Computed values

In in I-43d, -3% biaxial strain in the (001) plane by DFT (LDA) -> mean atomic volume 25 Å³ per atom; vs experimental value: unstrained In (I4/mmm): volume = 25.49 Å³/atom (diffraction)
M'-type lutetium tantalate, ε_[010] = +1%, uniaxial by PET-MAD-S 1.6 (machine-learned potential) -> mean atomic volume 12 Å³ per atom; vs experimental value: unstrained LuTaO4 (P2/c): volume = 11.92 Å³/atom (diffraction)
vanadium dioxide in Pnma, #62 by DFT-PBE -> mean atomic volume 16 Å³ per atom; vs experimental value: VO2 (P21/c): volume = 9.79 Å³/atom (diffraction)
YCo3AlSi in P6/mmm by DFT-PBE -> mean atomic volume 14 Å³ per atom
ZrTa7C8 in I4/mmm, #139, under biaxial strain of -2.4% in the (001) plane by MACE-MPA-0 (machine-learned potential) -> mean atomic volume 11 Å³ per atom
ordered Ta0.5Nb0.5C in R-3m, #166 by DFT-PBE -> mean atomic volume 11 Å³ per atom
Fe2CoNi2 in I4mm, #107, ε_[001] = -2.4%, uniaxial by MEAM (force field) -> mean atomic volume 11 Å³ per atom
Ti in P6/mmm by GFN1-xTB (tight binding) -> mean atomic volume 18 Å³ per atom; vs experimental value: Ti (P63/mmc): volume = 17.64 Å³/atom (diffraction)
SrSnZr2O6 in P4/mmm, #123 by MACE-MPA-0 (machine-learned potential) -> mean atomic volume 15 Å³ per atom
tetragonal cesium superoxide, under biaxial strain of +1% in the (001) plane by DFT-PBEsol -> mean atomic volume 23 Å³ per atom; vs experimental value: unstrained CsO2 (I4/mmm): volume = 24.55 Å³/atom (diffraction)
AuScPb2 in Fm-3m, #225 by DFT-PBE -> mean atomic volume 25 Å³ per atom
TaNbC in P2/m, #10 by PET-OMat-S (machine-learned potential) -> mean atomic volume 14 Å³ per atom